Task: estimate the r2SCAN meta-GGA result for the (130) surface of Co5Si in Pmmn (ending in Co5Si over Co5Si).
Answer: μ_loc (topmost Co atoms) 1.87 μB

Q: What does r²SCAN with HSE06 band edges give for interstitial H in CaBi6V4O20 in P-1?
A: The zero-phonon line for hole capture in charge state 0 is 2.90 eV, the relaxation energy for hole capture in charge state 0 is 1.08 eV, the mean phonon energy E_ph for capture of a hole by the 0 charge state is 73 meV, the classical barrier height E_b for nonradiative h⁺ capture at q = 0 is 0.76 eV, the peak photon energy emitted if hole capture by the 0 charge state is radiative is 1.82 eV and the full width at half maximum of the emission band at room temperature for hole capture at charge 0 is 0.70 eV.

Q: What does HSE06 hybrid DFT give for Cs₃Tl₂Cl₉(101̄1) in R3̄c (top layer Cl (out of CsCl₃), then CsCl₂ (out of CsCl₃) and Tl, from the bulk band edges)?
A: The electron affinity χ is 4.84 eV.

Q: What does HSE06 hybrid DFT give for Cu₂ZnSiTeSe₃(110) in Cm (top layer half a layer of Zn, then Te, from the bulk band edges)?
A: The IP is 4.88 eV.

Q: What does r²SCAN+rVV10 with HSE06 band edges give for a vacancy on the selenium sublattice in BaYAgSe₃ in Cmcm (Wyckoff position 8f (0, 0.36, 0.05)) (remark: further charges may be stable)?
A: The N_unpaired (q = +2) is 0.00, the N_unpaired (q = +1) is 1 and the N_unpaired (q = 0) is 0.00.

Task: estimate the r²SCAN+rVV10 with HSE06 band edges result for interstitial H in KSb in P21/c.
Answer: ZPL (e⁻ capture at q = 0) 0.65 eV and reorganization energy for electron capture by the q = 0 defect 0.82 eV

Q: What does r2SCAN meta-GGA give for the (101) surface of SrFe2P2 in I4/mmm (ending in P over Fe)?
A: The μ_loc (topmost Fe atoms) is 2.55 μB.

Task: estimate the r2SCAN meta-GGA result for Zn₃Mo₂O₉ in P2₁/m.
Answer: atomic volume 14.6 Å³/atom
In experiments on it, the volume is 14.68 Å³/atom (diffraction).

Q: What does HSE06 hybrid DFT give for Ge vacancy in Ag2HgGeS4 in Pc (remark: further charges may be stable)?
A: The (2+/0) defect level above the top of the valence band is 1.04 eV, the (2+/0) defect level below the bottom of the conduction band is 0.49 eV, the (0/2-) defect level above the top of the valence band is 1.12 eV and the (0/2-) defect level below the bottom of the conduction band is 0.41 eV.

Q: What does r2SCAN meta-GGA give for Gd₅In₃O(001) in I4/mcm (top layer 2 Gd, then InO)?
A: The electron work function is 2.98 eV.

Q: What does r2SCAN meta-GGA give for Ba₂CaB₆O₁₂(0001) in R3̄c (top layer Ba, then B₃O₆, from the bulk band edges)?
A: The electron affinity χ is 0.10 eV.

Task: estimate the DD-RSH-CAM result for a nitrogen atom occupying a sulfur lattice site in wurtz-kesterite Ag₂CdSnS₄ (2a site at (0.86, 0.18, 0.5)).
Answer: (0/-) defect level above the top of the valence band 1.13 eV and (0/-) defect level below the bottom of the conduction band 0.94 eV

Q: What does r2SCAN meta-GGA give for a random alloy of Fe0.75Zr0.25Pt3 in Pm-3m?
A: The average iron–platinum nearest-neighbour (NN) separation is 2.76 Å and the average zirconium–platinum nearest-neighbour (NN) separation is 2.80 Å.

Q: What does r²SCAN+rVV10 give for the (10-1) surface of PbSe3 in P21/m (ending in Se over Se and Pb, from the bulk band edges)?
A: The IP is 4.89 eV.

Task: estimate the r²SCAN+rVV10 result for Nb2PdSe2S4 in C2/m.
Answer: monolayer thickness t (top to bottom atomic plane) 3.98 Å, interlayer distance in the bulk crystal 6.08 Å and distance of closest approach between atoms of different layers 3.46 Å

Task: estimate the r²SCAN with HSE06 band edges result for interstitial oxygen in La₂W₂O₉ in P1̄.
Answer: N_unpaired (q = +3) 1, N_unpaired (q = +2) 0.00, N_unpaired (q = +1) 1, N_unpaired (q = 0) 0.00 and N_unpaired (q = -2) 0.00

Task: estimate the r²SCAN with HSE06 band edges result for interstitial C in diamond cubic Si in Fd-3m (in the growth that favours it most).
Answer: defect formation energy E^f for a mid-gap Fermi level 4.17 eV

Task: estimate the r2SCAN meta-GGA result for VMo₂O₆(110) in P4₂/mnm (top layer O, then 2 O).
Answer: electron work function 5.14 eV

Q: What does r2SCAN meta-GGA give for SrPd₃Al₂(101̄0) in P6/mmm (top layer SrPd, then Al)?
A: The electron work function is 3.25 eV.

Task: estimate the HSE06 hybrid DFT result for O vacancy in calcium ferrite-type MgAl2O4 in Pnma (site 4c at 0.09 0.25 0.57) (remark: further charges may be stable).
Answer: (2+/+) defect level above the top of the valence band 4.22 eV, (2+/+) defect level below the bottom of the conduction band 2.91 eV, (+/0) defect level above the top of the valence band 4.30 eV and (+/0) defect level below the bottom of the conduction band 2.83 eV

Task: estimate the r2SCAN meta-GGA result for a chemically disordered alloy of LaCu₀.₁₂₅Al₀.₈₇₅O₃ in R3̄c.
Answer: average sphere-integrated spin moment magnitude per Cu atom 0.98 μB

Task: estimate the r²SCAN with HSE06 band edges result for a vacancy on the hydrogen sublattice in Sr₂MgH₆ in P3̄m1.
Answer: (+/0) defect level above the top of the valence band 2.56 eV, (+/0) defect level below the bottom of the conduction band 1.16 eV, (0/-) defect level above the top of the valence band 3.21 eV and (0/-) defect level below the bottom of the conduction band 0.51 eV

Task: estimate the r²SCAN+rVV10 with HSE06 band edges result for a vacancy on the tin sublattice in Cs₂CdSn₃Se₈ in P2₁2₁2₁ (4a site at (0.24, 0.44, 0.32)) (remark: further charges may be stable).
Answer: ZPL (e⁻ capture at q = +1) 1.06 eV and reorganization energy for electron capture by the q = +1 defect 0.70 eV

Task: estimate the HSE06 hybrid DFT result for a sulfur atom occupying an oxygen lattice site paired with an aluminum atom occupying a silicon lattice site in low quartz (SiO₂).
Answer: (2+/+) defect level above the top of the valence band 1.61 eV, (2+/+) defect level below the bottom of the conduction band 6.17 eV, (+/0) defect level above the top of the valence band 1.80 eV, (+/0) defect level below the bottom of the conduction band 5.98 eV, (0/-) defect level above the top of the valence band 3.01 eV and (0/-) defect level below the bottom of the conduction band 4.77 eV

Task: estimate the DD-RSH-CAM result for a vacancy on the sulfur sublattice in Mg₆Se₅S in C2/m (remark: further charges may be stable).
Answer: (2+/+) defect level above the top of the valence band 2.40 eV, (2+/+) defect level below the bottom of the conduction band 0.84 eV, (+/0) defect level above the top of the valence band 2.52 eV and (+/0) defect level below the bottom of the conduction band 0.71 eV

Q: What does r²SCAN+rVV10 give for C₂H₂F₃KO₄S(101) in P2₁/c (top layer F (out of KHSF), then C (out of COF), half a layer of F, OF (out of COF), H, C, 2 O, O, KHSF, KHS (out of KHSF) and O, from the bulk band edges)?
A: The IP is 7.49 eV.

Task: estimate the r²SCAN+rVV10 result for the (110) surface of rock-salt SrTe in Fm-3m (ending in half a plane of SrTe over SrTe).
Answer: shift of the outer Sr atoms toward the vacuum, relative to the slab midplane -0.25 Å and shift of the outer Te atoms toward the vacuum, relative to the slab midplane 0.01 Å

Task: estimate the r²SCAN with HSE06 band edges result for a vanadium atom occupying a germanium lattice site in Pb₃GeO₅ in P2₁ (under the most favorable growth conditions for the defect) (remark: further charges may be stable).
Answer: formation energy E_f of the defect with charge +1 for a Fermi level at the top of the valence band -1.98 eV, formation energy E_f of the defect with charge 0 for a Fermi level at the top of the valence band 0.40 eV and formation energy E_f of the defect with charge -1 for a Fermi level at the top of the valence band 3.98 eV

Task: estimate the HSE06 hybrid DFT result for O vacancy in Ag6W3O8(TeO3)4 in C2/c (site 8f at 0.21 0.06 0.34) (remark: further charges may be stable).
Answer: (2+/0) defect level above the top of the valence band 1.67 eV and (2+/0) defect level below the bottom of the conduction band 2.21 eV

Task: estimate the r2SCAN meta-GGA result for the (001) surface of TaSn2 in Fddd (ending in half a plane of Sn over Sn).
Answer: E_surf 1.13 J/m2

Task: estimate the r2SCAN meta-GGA result for Ti4CO in I41md.
Answer: atomic volume 12.6 Å³/atom

Task: estimate the HSE06 hybrid DFT result for HgTcF₆ in C2/m.
Answer: calculated band gap of the monolayer 3.59 eV